formula	space group	system	functional	remark	result	experimental value
8H-SiC	-	[0001] axis strained uniaxially by +1.5%	HSE06	-	theoretical band gap 2.6 eV	unstrained SiC (8H, P63mc): band gap = 2.86 eV (indirect, exciton gap)
LiCuHgSiS4	I-4	-	r2SCAN	without LO-TO splitting	highest zone-center phonon 515 cm⁻¹	-
CaZnGa2	R-3m	-	HSE06	-	elastic constant C13 27.62 GPa; elastic constant C33 61.18 GPa; elastic constant C44 32.48 GPa; Poisson's ratio (Hill average) 0.229; longitudinal speed of sound in a polycrystal 4.375 km/s; transverse speed of sound in a polycrystal 2.593 km/s	-
RbLiI2	Cmcm	-	LDA	-	formation energy -1.7 eV per atom	-
PbGe9	I-4m2	-	HSE06	-	volume 25 Å³ per atom	-
Cd2GeO4	C2/m	-	SevenNet-l3i5+D3(BJ) (machine-learned potential)	without LO-TO splitting	highest zone-center phonon 647 cm⁻¹	-
VRhZn	P4/nmm	(001) biaxial strain, ε∥ = -3%, ε⊥ = 0	PET-OMAD-S (machine-learned potential)	-	lowest optical phonon at the zone centre (negative if imaginary) 112.1 cm⁻¹	-
Ni2GaSb	P-6m2	-	PBEsol+DMFT	-	theoretical band gap 0.0 eV	-
CaGa2O4	Fd-3m	-	RPA@r²SCAN	-	formation energy -2.4 eV per atom	-
Si3C	Pmn2_1	-1.5% isotropic strain within the (100) plane	PBEsol	-	density of states within about 0.2 eV of the Fermi level 0.084 states/eV per atom; energy relative to the unstrained cell 5.837 meV/atom; mean in-plane stress, positive in tension -4.671 GPa	-
CaScP	P4/nmm	-	PBEsol	without LO-TO splitting	highest zone-center phonon 285 cm⁻¹	-
LiYS2	R-3m	-	PBE0-1/3	-	theoretical band gap 4.2 eV	-
PdAu	C2/m	-	HSE12s	without LO-TO splitting	highest zone-center phonon 186 cm⁻¹	-
Ag3In	P-6m2	-	N12-SX	-	density of states within about 0.2 eV of the Fermi level 0.181 states/eV per atom	-
NbRhGe	F-43m	-	MVS	-	theoretical band gap 0.8 eV	-
ZrAg5	P-62m	-	SOGGA11	-	density of states within about 0.2 eV of the Fermi level 0.670 states/eV per atom	-
IF3	Cmc2_1	under 4 GPa	LDA	-	theoretical band gap 1.1 eV	-
InGa4P3As2	I-4m2	-	r2SCAN	-	electron effective mass 0.09 electron masses	-
TaWMoP3	R3	-	PBEsol	-	bulk modulus 235 GPa	-
In2ZrF6	C2/m	[100] axis strained uniaxially by +2%	r2SCAN	-	volume 20 Å³ per atom	-
Co2AlSi2	P-3m1	(0001) biaxial strain, ε∥ = +3%, ε⊥ = 0	r2SCAN	without LO-TO splitting	highest zone-center phonon 423 cm⁻¹	-
Ga4AlN4Sb	Imm2	-	r²SCAN+SOC	-	theoretical band gap 0.0 eV	-
CePdP	P6_3/mmc	-	LDA	-	volume 19 Å³ per atom	-
PbZrO3	Cm	-	G0W0+BSE	-	refractive index at 589 nm with excitons 2.600	PbZrO3 (Pbam): refractive index = 2.16 (at 589 nm, least principal value)
rhombohedral Sb2Te3	-	sheared by +1.2% between the [1-100] and [11-20] axes	LDA	-	lowest optical phonon at the zone centre (negative if imaginary) 51.83 cm⁻¹	-
Hg2Zn3S3Te2	R3m	-	r2SCAN	-	lowest optical phonon at the zone centre (negative if imaginary) 16.90 cm⁻¹	-
open-framework Si (Si24)	Cmcm	sheared by +3.38% between the [010] and [001] axes	LDA	-	theoretical smallest direct gap 0.473 eV	unstrained Si (Cmcm): smallest direct gap = 1.51 eV (single crystal, optical absorption)
CdSiPBi	I2_12_12_1	[010] axis strained uniaxially by +2.4%	AM05	-	energy relative to the unstrained cell 2.239 meV/atom; uniaxial stress, positive in tension 1.169 GPa	-
W4CuGa	I422	-	MACE-MPA-0 (machine-learned potential)	without LO-TO splitting	highest zone-center phonon 266 cm⁻¹	-
Ti2SiGe	Cmmm	-	WC	doubtful	mean Fermi velocity 3.147 10⁵ m/s	-
Cs2ZrCl4Br2	C2/m	-	PET-OMAD-S (machine-learned potential)	-	lowest optical phonon at the zone centre (negative if imaginary) 34.30 cm⁻¹	-
Bi2O2Se	I4/mmm	-3% biaxial strain in the (110) plane	WC	-	energy relative to the unstrained cell 20.16 meV/atom; mean in-plane stress, positive in tension -6.179 GPa	-